Calculated properties

Crystal; Space group; Case; Method; Remark; Result; experiment
rhombohedral indium tin bromide (InSnBr3); R-3; (10-11) face, 12.8 Å thick layer; WC; -; ionization energy 5.13 eV; -
Mg3IrO6; R-3; Pt substituting for Ir (site 2 of 2), 1 in 4; r2SCAN+D3(BJ)-ATM; not the ground state; substitution energy 1.79 eV; -
tetragonal silver gallium aluminum selenide (Ag3Ga2AlSe6); I-4; Sn substituting for Ga (SnGa) (site 2 of 3), 1/4 substitution; r2SCAN+D3(BJ); doubtful: the moment doesn't fit the electron count, so bands are partly filled on this k-mesh; "total magnetic moment per cell 0.750 μB; largest single-site spin moment (m_max) 0.116 μB"; -
monoclinic calcium tellurate; P2/c; Sb substituting for Ca (SbCa), 1/8 substitution; GGA-PBEsol; doubtful: two programs disagree under PBEsol; substitution energy 5.38 eV; -
orthorhombic lanthanum gallate; -; -; r²SCAN; -; theoretical band gap 4.35 eV; band gap = 4.4 eV
PbBi2O6; P-31m; -; optB88-vdW; -; "elastic constant C44 36.80 GPa; Hill-averaged Poisson ratio 0.314; polycrystalline longitudinal sound velocity 3.933 km/s; polycrystalline transverse sound velocity 2.049 km/s; θ_D^el 266.7 K"; -
monoclinic Au-Sn-Bi compound Au6Sn2Bi; C2/c; -; GGA-PBEsol; -; DOS within ~0.4 eV of E_F 0.353 states/eV per atom; -
rhombohedral Sc-Ru-Zn-Ga compound Sc4Ru2ZnGa; R-3m; Ag substituting for Zn (AgZn), 1/4 substitution; GGA-PBEsol; -; substitution energy 0.22 eV; -
Ti2Nb2CN3; C2/m; (010) surface, 4.6 Å film; HSE06; doubtful: it includes the strain energy of another functional's geometry; specific surface energy 3.04 J/m^2; -
monoclinic copper nickel tin oxide (Cu2NiSnO4); P2/m; -; WC; -; largest single-site spin moment (m_max) 1.530 μB; -
La2Ir4CuP3; P-4m2; Sb substituting for P (5-fold site), 1 in 9; r²SCAN; -; substitution energy 1.12 eV; -
beta-TaNO; P21/c; Re substituting for Ta (ReTa), 1/8 substitution; GGA-PBEsol; -; total magnetic moment per cell 2 μB; -